{"compound": "Bi5SbSe2Te7", "space_group": "Cm", "system": "sheet, 1L", "method": "HISS", "calculated direct gap E_g,dir [eV]": 1.581}
{"compound": "HfZr2MoC4", "space_group": "R3m", "system": "(11-20) surface, 4.8 Å film", "method": "r2SCAN meta-GGA", "work function Φ [eV]": 3.66}
{"compound": "Y2FeIrGa4(010)", "space_group": "Amm2", "system": "8.4 Å thin film", "method": "r2SCAN meta-GGA", "remark": "not the ground state", "surface energy [J m⁻²]": 1.55}
{"compound": "Cu2CdGeSeTe3", "space_group": "Cm", "system": "(010) surface, 8.5 Å film", "method": "N12", "remark": "doubtful: it includes the strain energy of another functional's geometry", "surface energy [J m⁻²]": 0.34}
{"compound": "SrPdBi2O6", "space_group": "R3", "system": "Sb_Bi (site 2 of 2), 1 out of 8", "method": "SCAN+rVV10", "remark": "doubtful: it includes the strain energy of another functional's geometry", "substitution energy E_sub [eV]": -0.11}
{"compound": "SrCaAg", "space_group": "C2/m", "method": "PET-OMat-S (machine-learned potential)", "remark": "without LO-TO splitting", "ω_max(Γ) [cm-1]": 159}
{"compound": "Ca2LaY(110)", "space_group": "P4mm", "system": "7.9 Å thin film", "method": "r2SCAN+SOC", "density of states N(E) averaged over approximately E_F ± 0.2 eV [states/eV per atom]": 1.264}
{"compound": "W4Re3MoSn4", "space_group": "Amm2", "method": "r2SCAN meta-GGA", "mean Re–neighbor distance (13 nearest neighbors) [Å]": 2.913}
{"compound": "Ca2SnTe3(11-20)", "space_group": "P-3m1", "system": "13.4 Å thin film", "method": "HISS", "IP [eV]": 4.72}
{"compound": "fluorite-type PtSn2", "space_group": "Fm-3m", "system": "(110) surface, 6.8 Å film", "method": "r2SCAN+SOC", "density of states N(E) averaged over approximately E_F ± 0.2 eV [states/eV per atom]": 0.544}
{"compound": "Mn2Au4Pd3", "space_group": "C2/m", "method": "AM05", "remark": "not the ground state", "magnetization M [Bohr magnetons per atom]": 0.97}
{"compound": "Nb3WPt2Al6", "space_group": "R3m", "method": "vdW-DF3-opt2", "density of states N(E) averaged over approximately E_F ± 0.4 eV [states/eV per atom]": 0.409, "formation energy referenced to the R-3m phases of W2PtAl3 and Nb2PtAl3 [meV per atom]": -17.08}
{"compound": "Mg3AuAg2", "space_group": "P4/mmm", "system": "(101) surface, 9.3 Å film", "method": "EAM (force field)", "surface energy [J m⁻²]": 0.70}
{"compound": "D024 TiPt3", "system": "Pb_Pt (site 1 of 2), 1 out of 24", "method": "MACE-MPA-0 (machine-learned potential)", "substitution energy E_sub [eV]": 2.28}
{"compound": "cobalt diselenide", "space_group": "Fd-3m", "method": "r2SCAN meta-GGA", "remark": "doubtful: it includes the strain energy of another functional's geometry", "E_form [eV/atom]": -0.27, "experiment": "CoSe2 (Pa-3): formation enthalpy -105.5 kJ/mol (298.15 K, selected mean of calorimetric and electrochemical cell values)"}
{"compound": "ZrNbSn", "space_group": "I4/mmm", "system": "Sb_Sn, 1 out of 10", "method": "HSE06 hybrid DFT", "density of states N(E) averaged over approximately E_F ± 0.4 eV [states/eV per atom]": 0.405}
{"compound": "Y2Rh2Zn", "space_group": "Immm", "method": "HSE06 hybrid DFT", "bulk modulus [GPa]": 110}
{"compound": "ZrCuGe", "space_group": "P4/nmm", "method": "HSE06 hybrid DFT", "calculated electronic band gap [eV]": 0.00}
{"compound": "Hf2Co2Au(100)", "space_group": "P4/mbm", "system": "6.9 Å thin film", "method": "HSE03", "remark": "doubtful: it includes the strain energy of another functional's geometry", "surface energy [J m⁻²]": 2.11}
{"compound": "Ti3W4", "space_group": "Fmm2", "method": "EAM (force field)", "remark": "doubtful: the cell is unstable against strain in DFT", "Hill-averaged shear modulus G_H [GPa]": 65.73, "E_VRH [GPa]": 176.7, "Hill-averaged Poisson ratio": 0.344, "isotropic aggregate V_P [km s⁻¹]": 4.691, "S-wave velocity of the polycrystalline material [km s⁻¹]": 2.287, "θ_D from the mean sound velocity [K]": 299.9}
{"compound": "HfMo2Ga2(101)", "space_group": "P4/mbm", "system": "10.6 Å thin film", "method": "r2SCAN meta-GGA", "surface energy [J m⁻²]": 2.44}
{"compound": "BaCaMg", "space_group": "I4mm", "system": "V_Ca⁰, 27 atoms per supercell, pure elements as reference", "method": "GGA-PBEsol", "defect formation enthalpy ΔH_f [eV]": 1.17}
{"compound": "In5Ga3Se4S4", "space_group": "P1", "method": "HSE06+D3(BJ)", "calculated width of the largest electronic gap close to E_F [eV]": 1.617, "calculated highest occupied to lowest unoccupied eigenvalue gap [eV]": 1.617}
{"compound": "LiSb3O4Cl2", "space_group": "Amm2", "method": "PBE0", "calculated width of the largest electronic gap close to E_F [eV]": 3.514, "calculated highest occupied to lowest unoccupied eigenvalue gap [eV]": 3.514}
{"compound": "SrCa8Pd6(0001)", "space_group": "R-3", "system": "12.0 Å thin film", "method": "HSE06 hybrid DFT", "work function Φ [eV]": 2.56}
{"compound": "AgCo2NiF8", "space_group": "Cmmm", "method": "r2SCAN+rVV10", "remark": "not the ground state", "magnetization M [Bohr magnetons per atom]": 0.75}
{"compound": "Fe2Ir", "space_group": "C2/m", "system": "(100) surface, 12.5 Å film", "method": "r2SCAN meta-GGA", "⟨d_NN⟩ [Å]": 2.498, "film thickness t from the outermost nuclear positions [Å]": 11.66, "minimum atomic pair distance r_min [Å]": 2.413}
{"compound": "cubic CaSiO3 perovskite", "space_group": "Pm-3m", "system": "Sr substituting for Ca, 12.5% Sr", "method": "evGW@r2SCAN", "calculated width of the largest electronic gap close to E_F [eV]": 6.781, "calculated highest occupied to lowest unoccupied eigenvalue gap [eV]": 6.781}
{"compound": "LaFe5Al7", "space_group": "C2", "method": "r2SCAN meta-GGA", "density of states N(E) averaged over approximately E_F ± 0.4 eV [states/eV per atom]": 0.485, "spin polarisation of the electronic states near the Fermi level [%]": -32.65, "largest local spin magnetic moment μ_spin [Bohr magnetons]": 2.762}
{"compound": "Ba5Nb4O15", "space_group": "P-3m1", "system": "Re substituting for Nb (6-fold site), 1 in 4", "method": "HSE06 hybrid DFT", "calculated width of the largest electronic gap close to E_F [eV]": 1.721, "calculated highest occupied to lowest unoccupied eigenvalue gap [eV]": 0.000, "total spin moment m_s of the cell [Bohr magnetons]": 2, "largest local spin magnetic moment μ_spin [Bohr magnetons]": 1.591, "experiment": "undoped Ba5Nb4O15 (P-3m1): band gap 3.59 eV (powder, UV-vis diffuse reflectance)"}
{"compound": "Sc2Co3Al", "space_group": "R-3m", "system": "Cd substituting for Al, 1 in 4", "method": "DFT-LDA", "remark": "doubtful: the result may owe much to the strain of another method's geometry", "spin polarisation of the electronic states near the Fermi level [%]": -36.45, "total spin moment m_s of the cell [Bohr magnetons]": 8.582, "largest local spin magnetic moment μ_spin [Bohr magnetons]": 0.837}
{"compound": "Mn2AlSi", "system": "(100) film, about 8 Å thick, orientation given in the ordered crystal's axes, with gallium in place of the outermost aluminum", "method": "HSE06 hybrid DFT", "remark": "doubtful", "work function Φ [eV]": 4.38}